DFT results

Q: What does r²SCAN give for O'3-sodium nickel oxide (space group C2/m) (under biaxial strain of +1.5% in the (001) plane)?
A: The lattice parameter a is 5.405 Å, the b-axis lattice constant is 2.871 Å, the c-axis length is 5.511 Å, the crystal density is 4.744 g cm⁻³, the ⟨dNN⟩ is 2.012 Å and the shortest Na–neighbor distance in the first coordination shell is 2.316 Å.
Experiment gives NaNiO2 (C2/m) a = 5.321, b = 2.844, c = 5.582 Å (powder diffraction, on the paper's own axes). Experiment gives unstrained NaNiO2 (monoclinic low-temperature form, C2/m) a density of 4.72 g/cm³.

Task: estimate the HSE06 result for Cu₃V (space group Pm3̄m).
Answer: D(E) averaged from about 0.2 eV below to about 0.2 eV above EF 0.266 states/eV per atom, spin polarisation in the vicinity of the Fermi level -24.37 % and maximum spin magnetic moment on a single atom 2.766 μ_B